Calculations on Co2PtNi3 (R-3m) with DFT-PBEsol yield an atomic volume of 11.3 Å^3/atom.
Calculations on Al₃La₄O₁₂Y (P1̄, No. 2) with DFT-r2SCAN yield an atomic volume of 12.0 Å^3/atom.
With PET-OMat-S (machine-learned potential), we obtain for Fe₃SiY₂ (P6₃/mmc, No. 194) an atomic volume of 15.8 Å^3/atom.
With DFT-HSE06, we obtain for Ba₄CaTe₅ (R3̄m, No. 166) an atomic volume of 41.3 Å^3/atom.
Calculations on AgCaNRhSr (Pmmm, No. 47) with DFT-PBEsol yield an atomic volume of 20.1 Å^3/atom.
With DFT-PBEsol, we obtain for AgGaO₈SSe (Cm, No. 8) an atomic volume of 13.0 Å^3/atom.
With DFT-PBEsol, we obtain for KNaRu2O6 (C2/c) (remark: not the ground state) an atomic volume of 18.6 Å^3/atom.
Calculations on Pt2CuZn (I4/mmm) with DFT-r2SCAN yield an atomic volume of 13.8 Å^3/atom.
Calculations on Ca₆GeO₂Si (Fm3̄m, No. 225) with BEEF-vdW yield an atomic volume of 21.4 Å^3/atom.
With r2SCAN+D3(BJ), we obtain for InSe₂ (C2/m, No. 12) an atomic volume of 26.1 Å^3/atom.
With DFT-r2SCAN, we obtain for BaO₉Sr₂V₃ (P3̄m1, No. 164) (remark: doubtful: the cells may be in different spin or electronic states, so their differences needn't come from the stated change) an atomic volume of 11.5 Å^3/atom.
With DFT-PBEsol, we obtain for C₂PSeSn₄ (Amm2, No. 38) an atomic volume of 17.9 Å^3/atom.
Calculations on NaPb4B3N6 (Im-3m) with HISS yield an atomic volume of 15.3 Å^3/atom.
Calculations on BrF₂KPb (Cmcm, No. 63) with DFT-HSE06 yield an atomic volume of 23.4 Å^3/atom.
With DFT-PBEsol, we obtain for Co₂Ni₂Pd (R3̄m, No. 166) an atomic volume of 11.4 Å^3/atom.
Measurements on AsS (P21/c) find a volume of 24.99 Å³/atom (293 K, diffraction). Calculations on AsS (arsenic(II) sulfide) (C2/m, No. 12) with SCAN+rVV10 (remark: doubtful: it relaxed to a cell whose proportions differ from the given one's by over 8%) yield an atomic volume of 24.4 Å^3/atom.